Calculated properties

When La3Y2LuSb3P3 (Cm) is calculated with PBEsol, the lowest optical phonon at the zone centre (negative if imaginary) is 75.96 cm⁻¹.
We ran r2SCAN on CsBe2Cl5 (C2) and found that its mean electron effective mass is 0.49 m_e.
We ran r²SCAN+D3(BJ) on clinoenstatite-type magnesium metagermanate and found that its mean electronic relative permittivity is 3.167 and its long-wavelength refractive index (mean over directions) is 1.780. As measured, MgGeO3 (phase not stated) has a refractive index of 1.741 (at 589 nm, least principal value).
When monoclinic hafnium(IV) oxide (P21/c) (at 4 GPa) is calculated with RS-DDH, the computed smallest direct gap is 6.278 eV. When HfO2 (monoclinic, P21/c) at ambient pressure is measured, the smallest direct gap is 5.61 eV (powder, 300 K, diffuse reflectance).
We ran SOGGA on SrTiP2O8 (C2/m) (fixed SrHfP2O8 cell) and found that its mean electronic relative permittivity is 3.569 and its long-wavelength refractive index (mean over directions) is 1.889.
We ran HSEsol on NiPtAl2 (I-4m2) and found that its density of states within about 0.2 eV of the Fermi level is 0.174 states/eV per atom and its mean Fermi velocity is 10.15 10⁵ m/s.
We ran HSE06 on Ti2TaC3 (Immm) and found that its volume is 10.3 Å³/atom.
When Li2HgGeTe4 (I-42m) is calculated with PBEsol, the formation energy is -0.40 eV/atom.